Computed values

- cubic MgZnIn<sub>4</sub>O<sub>8</sub> in #216: PBE V/N 13.2 Å³/atom
- RuCuAl in F-43m: PBE V/N 16.2 Å³/atom
- fluorite-type SrCl2 in Fm-3m: PET-OMAD-S (machine-learned potential) V/N 27.5 Å³/atom; vs observed: volume = 28.23 Å³/atom (diffraction)
- TiWSi4 in Amm2, +1.6% biaxial strain in the (001) plane: PBE V/N 14.5 Å³/atom
- tetragonal Ga<sub>4</sub>PBi<sub>2</sub>Sb in #121, at 0.5 GPa: PET-MAD-S 1.6+D3(BJ) (machine-learned potential) V/N 27.2 Å³/atom
- orthorhombic HFeS<sub>2</sub> in #63, at 3 GPa: PBEsol (remark: doubtful) V/N 13.0 Å³/atom
- monoclinic Mg<sub>2</sub>CdZnO<sub>4</sub> in #12, -2% (100) biaxial strain: r2SCAN V/N 10.3 Å³/atom
- Pb2HgSn2Te5 in P4mm, at 2 GPa: PBEsol V/N 29.1 Å³/atom
- hexagonal MgIn<sub>2</sub>GeO<sub>6</sub> in #187: LDA V/N 11.5 Å³/atom
- AsTe in Fm-3m, +0.5% biaxial strain in the (111) plane: LDA V/N 24.9 Å³/atom
- hexagonal CoMnP in #189, starting from the P-62m structure: PBEsol V/N 10.8 Å³/atom; vs observed: CoMnP (Pnma): volume = 11.64 Å³/atom (diffraction)
- CsCl-type lead telluride: MACE-MPA-0 (machine-learned potential) V/N 32.0 Å³/atom; vs observed: PbTe (Fm-3m): volume = 33.60 Å³/atom (diffraction)